(001)-oriented B-Ta<sub>2</sub>O<sub>5</sub> surface, 10.7 Å thick film by DFT-HSE06 → electron affinity 4.93 eV; vs expt.: Ta2O5 (phase not stated): electron affinity 3.3 eV
CaCuAsF (space group #129) by DFT-HSE06 → calculated band gap 0.00 eV
BaPd2Sb2 (space group P4/nmm), (100) surface, 9.4 Å film by r2SCAN+SOC → work function 3.78 eV
MgSc<sub>4</sub>Ir<sub>2</sub>Cu (space group #166), Cu<sub>Ir</sub><sup>×</sup>, supercell size: 32 atoms by DFT-r2SCAN → mean outward shift of the defect site's first shell of neighbours 0.020 Å, largest shift of a host atom 0.070 Å
(100)-oriented YAu<sub>2</sub>Ga<sub>2</sub> surface (space group #139), 7.9 Å thick film by rMS-RPBEl → work function 4.00 eV
RbNaCdO2 (space group C2/c) by DD-r2SCANH → calculated band gap 3.64 eV
PtB (space group P-3m1) by DFT-r2SCAN → volume 11.6 Å³/atom; vs expt.: PtB (P63/mmc): volume 9.91 Å³/atom (diffraction)
Hf<sub>2</sub>SnGeO<sub>8</sub> (space group #6), N<sub>O</sub> (site 5 of 8), 1/16 substitution by DFT-PBEsol → substitution energy 5.37 eV
(0001)-oriented Mg<sub>2</sub>Ga surface (space group #194), 14.4 Å thick film by r2SCAN+D4 → density of states within about 0.2 eV of the Fermi level 0.368 states/eV per atom
CdHg<sub>3</sub>Se<sub>2</sub>Te<sub>2</sub> (space group #160) by DFT-HSE06 (remark: doubtful: it includes the strain energy of another functional's geometry) → formation energy -0.39 eV/atom
InAl4As4Sb (space group R3m) by DFT-HSE06 → lattice constant a 4.145 Å, lattice constant c 50.86 Å, density 4.240 g/cm³, mean distance to the nearest neighbour 2.496 Å, shortest distance between two atoms 2.448 Å
(100)-oriented AgCl surface (space group #136), 10.6 Å thick film by mTASK → electron affinity 3.24 eV; vs expt.: AgCl (Fm-3m): electron affinity 3 eV
ordered Si<sub>3.5</sub>Ge<sub>2.5</sub>C (space group #5), v<sub>C</sub><sup>×</sup>, pure-element reservoirs, 56-atom supercell by DFT (LDA) (remark: doubtful: it includes the strain energy of another functional's geometry) → formation energy 1.73 eV
(100)-oriented BaPdO<sub>3</sub> surface (space group #12), 14.6 Å thick film by DFT-HSE06 → calculated band gap 3.25 eV
V3Cr5 (space group Cmmm) by HISS (remark: doubtful: it relaxed to a cell whose proportions differ from the given one's by over 8%) → density of states within about 0.4 eV of the Fermi level 0.495 states/eV per atom
HfPtSi (space group #11), Pt<sub>i</sub><sup>×</sup>, supercell size: 36 atoms by DFT-r2SCAN → largest shift of a host atom 1.156 Å
NaHgF<sub>3</sub> (space group #161), v<sub>Na</sub><sup>×</sup>, pure-element reservoirs, 40-atom supercell by MACE-MPA-0 (machine-learned potential) → formation energy 4.75 eV
Ni<sub>3</sub>Sn<sub>4</sub> (space group #166), v<sub>Sn</sub><sup>×</sup> (10-fold site), supercell size: 28 atoms, chemical potential limit: Sn-rich by PET-OMat-S (machine-learned potential) → formation energy 1.33 eV
CaSiO<sub>3</sub>-walstromite, In<sub>Ca</sub> (site 3 of 3), 1/6 substitution by DFT-r2SCAN → lattice constant a 6.688 Å, lattice constant b 6.708 Å, lattice constant c 9.341 Å, mean distance from the doped site to its 6 nearest neighbours 2.466 Å, change in volume per atom 1.210 %
LaCoNiAs2 (space group Cmme), Si substituting for As (4-fold site), 1 in 12 by DFT-PBEsol → substitution energy 0.11 eV
(001)-oriented NbRh surface (space group #11), 9.7 Å thick film by PET-OMAD-S (machine-learned potential) → surface energy 2.19 J/m2
MnFe<sub>2</sub>B (space group #82) by DFT-r2SCAN → volume 10.1 Å³/atom
ScGaAlN<sub>3</sub> (space group #36), H<sub>i</sub><sup>×</sup>, pure-element reservoirs, 24-atom supercell by MACE-MPA-0 (machine-learned potential) → formation energy 0.60 eV
Zr<sub>2</sub>TiS<sub>4</sub>Se<sub>2</sub> (space group #8), nanosheet, 2-layer slab by HSE03 (remark: doubtful) → ionization energy 6.25 eV
CoPtNi<sub>2</sub> (space group #123), Fe<sub>Ni</sub>, doped with 6.25% iron by DFT-r2SCAN → density of states within about 0.4 eV of the Fermi level 0.934 states/eV per atom, spin polarisation near the Fermi level -71.25 %, net spin moment of the cell 34.22 μB, largest spin moment on one atom 3.120 μB
CaCo5Zn7 (space group C2), neutral Zn-on-Co antisite (next to 4 Co and 6 Zn), 26-atom cell, from the pure elements by DFT-PBEsol → formation energy -0.35 eV
MnPt3 (space group P63/mmc) by DFT-r2SCAN → volume 15.0 Å³/atom; vs expt.: MnPt3 (Pm-3m): volume 14.83 Å³/atom (diffraction)
Sr3CoC3N3 (space group P63/m), (0001) surface, 5.3 Å film by DFT-HSE06 → mean distance to the nearest neighbour 1.689 Å, distance between the film's outermost nuclei 2.766 Å, shortest distance between two atoms 1.229 Å
Cd4Zn2S3Te3 (space group P1), Au substituting for Cd (site 3 of 4), 1 in 8 by DFT-PBEsol → substitution energy 1.68 eV
orthorhombic TlO4Cl (space group Pnma), (001) surface, 3.7 Å film by DFT-PBEsol → surface energy 0.10 J/m2
(10-10)-oriented ScCo<sub>2</sub> surface (space group #194), 4.1 Å thick film by r2SCAN+rVV10 (remark: doubtful: it includes the strain energy of another functional's geometry) → surface energy 2.04 J/m2
TiVC (space group #119) by DFT-PBEsol → formation energy -0.55 eV/atom